Formula; Symmetry; System; Method; Remark; Result; expt.
Hf3SSe5; -; free-standing 2D crystal; HSE06; -; conduction band minimum below the vacuum level 4.8 eV; -
monoclinic Ta2NbAl9; C2/m; -; r2SCAN; -; cell volume per atom 16 Å^3/atom; -
KRbAu2O4; Amm2; -; HSE06@PBE; -; calculated direct band gap 3.663 eV; -
Rb2NbPAs; Immm; on the lattice of Rb2VPAs; PBEsol; -; calculated Eg 0.0 eV; -
In2AlGaN4; Cm; -1% biaxial strain in the (100) plane; PBEsol; -; conduction-band effective mass 0.12 mₑ; -
cubic PbZrO3; Pm-3m; started as Pmmm; r2SCAN; -; ΔE relative to Pm-3m 0.00 meV atom⁻¹; -
hexagonal PbHgSSe; P-6m2; -; LDA; -; D(E) averaged from about 0.2 eV below to about 0.2 eV above EF 0.197 states/eV per atom; -
monoclinic Cs2Ge2Br3I3; Cm; -1.2% biaxial strain parallel to (001); PBEsol; -; conduction-band effective mass 0.15 mₑ; -
trigonal AuInSn; P3m1; -; PET-OMat-S (machine-learned potential); doubtful: it relaxed to a cell whose proportions differ from the given one's by over 8%; "C11 47.83 GPa; C12 39.89 GPa; C13 41.15 GPa; C33 60.03 GPa; C44 15.89 GPa"; -
trigonal Ga5AlP4As2; P3m1; ε_[11-20] = -1.6%, uniaxial; HSE06@PBE; -; calculated Eg 0.9 eV; -
Zr2Ta3; R-3m; -; PET-OMat-S (machine-learned potential); without LO-TO splitting; highest-frequency Γ mode without LO–TO splitting 156 cm-1; -
tetragonal HfSiO4; P4/mmm; -; TPSS; doubtful: it includes the strain energy of another functional's geometry; E_f -2.4 eV/atom; HfSiO4 (I41/amd): formation enthalpy = -2050 kJ/mol (powder, 298 K, drop solution calorimetry)
orthorhombic ordered Pt2Ge0.75Si0.25; Pmm2; -; PBEsol; -; E_f -0.3 eV/atom; -
trigonal Ta3Nb3C2N4; P-3m1; -; rSCAN; -; D(E) averaged from about 0.4 eV below to about 0.4 eV above EF 0.406 states/eV per atom; -
tetragonal Pb4SnS3Te2; I4mm; +1.5% biaxial strain parallel to (001); LDA; -; "a-axis lattice constant 4.365 Å; cell length c 30.07 Å; crystal density 7.529 g/cm³; ⟨dNN⟩ 2.893 Å; distance from lead to the closest atom in its first coordination shell 2.835 Å; longest Pb bond length in the first coordination shell 3.337 Å"; -
hexagonal MoReS4; P-6m2; -; LDA; -; cell volume per atom 16 Å^3/atom; -
2H-SiC; P63mc; -0.75% biaxial strain in the (0001) plane; GW (G0W0@LDA); -; calculated direct band gap 5.127 eV; unstrained SiC (cubic, F-43m): smallest direct gap = 6.0 eV (300 K)
hexagonal TiTaAlC; P6_3mc; -; RPBE; doubtful: it includes the strain energy of another functional's geometry; E_rel (reference: P-3m1 ordering, 0% unlike pairs) -34.23 meV atom⁻¹; -
orthorhombic ScBN2; Pmma; same cell size and shape as AlBN2; optB86b-vdW; -; calculated Eg 0.0 eV; -
hexagonal WS2; P6_3/mmc; -2% biaxial strain parallel to (0001); PBE0@PBE; -; calculated Eg 2.0 eV; unstrained WS2 (P63/mmc): band gap = 1.4 eV (indirect, bulk)
monoclinic Al6P2As3Sb; Cm; -; r2SCAN; without LO-TO splitting; highest-frequency Γ mode without LO–TO splitting 410 cm-1; -
TbFe6Sn4Ge2; P6/mmm; -; PBE; -; E_f -0.2 eV/atom; -
WSSe; -; sheet; WC; doubtful; conduction band minimum below the vacuum level 3.3 eV; -
orthorhombic Sr2Fe2O5; Ima2; non-spin-polarized; PBEsol; -; "D(E) averaged from about 0.4 eV below to about 0.4 eV above EF 1.007 states/eV per atom; E − EFM (reference started ferromagnetic) 639.3 meV per Fe atom"; -